First-principles data

ordered InAl<sub>0.5</sub>Ga<sub>0.5</sub>BN<sub>3</sub> (P1), at 1.5 GPa; r2SCAN; a-axis length: 5.221 Å; unit-cell edge length b: 5.294 Å; unit-cell parameter c: 5.549 Å; volumetric mass density: 5.411 g cm⁻³; mean distance to the closest neighbouring atom: 1.630 Å; d<sub>min</sub>(Al–first shell): 1.826 Å
ordered TiSi<sub>0.5</sub>Ge<sub>0.5</sub> (Pmmm); HSE06; computed energy band gap: 0.00 eV
Hf2CoN (Cmcm), -2.4% uniaxial strain along [010], other dimensions held; r2SCAN (remark: without LO-TO splitting); highest Γ-point phonon frequency: 511 cm⁻¹
Al3NPAs (Imm2), -0.5% uniaxial strain along [010]; r2SCAN; a-axis length: 3.676 Å; unit-cell edge length b: 3.661 Å; unit-cell parameter c: 15.19 Å; volumetric mass density: 3.263 g cm⁻³; mean distance to the closest neighbouring atom: 2.182 Å; d<sub>min</sub>(N–first shell): 2.024 Å
strontium platinum arsenide (SrPtAs) (I4<sub>1</sub>md); SCAN; E<sub>form</sub>: -1.23 eV per atom
W-Pt-Ni compound W<sub>2</sub>PtNi (Pmm2); r2SCAN; electron-phonon coupling strength λ: 0.333; electron mean free path (EMFP) at 300 K: 6.047 nm
AlPO4 (Cmcm); r2SCAN (remark: without LO-TO splitting); highest Γ-point phonon frequency: 1198 cm⁻¹
ZrSi2O6 (P-31m), on the lattice of ZrGe2O6; mBJ; computed energy band gap: 4.25 eV
NiAu7 (Fm-3m); r2SCAN; electronic DOS in a window of about ±0.2 eV centered on the Fermi energy: 0.370 states/eV per atom
SiSeS (P2/m); LDA (remark: doubtful: it includes the strain energy of another functional's geometry); E<sub>form</sub>: -0.54 eV per atom
iron aluminum silicide (FeAl<sub>2</sub>Si) (P6<sub>3</sub>/mmc); PBEsol+DMFT; largest paramagnetic-state d-shell local moment at long times: 0.114 Bohr magnetons; maximum instantaneous local moment of a d shell: 1.597 Bohr magnetons; quasiparticle mass enhancement: 1.157
scandium indium sulfide (ScInS<sub>2</sub>) (R-3m); HSE03; cell volume per atom: 22.8 A^3/atom
Zn2TiPbO6 (R3); PBEsol; isotropic shear modulus μ (Hill approximation): 61.30 GPa; Hill-averaged Young's modulus: 164.0 GPa; C<sub>11</sub>: 278.2 GPa; C<sub>12</sub>: 146.4 GPa; C<sub>13</sub>: 113.6 GPa
Sc2S (P4/nmm); PBEsol; a-axis length: 3.597 Å; unit-cell parameter c: 9.278 Å; volumetric mass density: 3.374 g cm⁻³; mean distance to the closest neighbouring atom: 2.505 Å
ordered Ge<sub>0.25</sub>Si<sub>0.75</sub> (P-4m2); PBEsol (remark: doubtful: the gap is so narrow that the bands may be inverted); direction-averaged hole mass m<sub>h</sub> (harmonic mean): 0.186 m_e
Sr2TeCl2 (P-3m1); rVV10; ω<sub>max</sub>(Γ) of the simulation cell: 190.7 cm⁻¹
Zr3Pt4Sb4 (I-42m); PBEsol; computed energy band gap: 0.99 eV
D022 VAl<sub>3</sub>, biaxial ε<sub>∥</sub> = +1%, (110) plane; MACE-MPA-0 (machine-learned potential); cell volume per atom: 14.5 A^3/atom
MgCd3B8 (P6/mmm); MACE-MPA-0 (machine-learned potential); E<sub>form</sub>: 0.39 eV per atom
chalcopyrite CuInSe<sub>2</sub>; PBEsol (remark: without LO-TO splitting); highest Γ-point phonon frequency: 210 cm⁻¹; vs experiment: highest zone-centre phonon 212 cm⁻¹ (unpolarised far-infrared reflectivity)
Ti-Nb-Cu compound Ti<sub>3</sub>NbCu<sub>2</sub> (P4/mmm), using the Ti<sub>3</sub>NbPd<sub>2</sub> cell parameters; BEEF-vdW; electronic DOS in a window of about ±0.2 eV centered on the Fermi energy: 1.288 states/eV per atom; spin polarisation in the vicinity of the Fermi level: 1.84 %; maximum atom-resolved spin moment: 0.764 Bohr magnetons
zinc cadmium selenide (ZnCd<sub>2</sub>Se<sub>3</sub>) (P3m1), under uniaxial strain of -3% in the [0001] direction, other dimensions fixed; r2SCAN; lowest zone-center optical phonon frequency (negative if imaginary): 21.28 cm⁻¹
Ca-Pd-Au compound CaPd<sub>2</sub>Au<sub>4</sub> (I4/mmm); PET-MAD-S 1.6 (machine-learned potential); cell volume per atom: 18.7 A^3/atom
Mg3Zn2O5 (R-3m), at 6 GPa; HSE06; computed energy band gap: 4.97 eV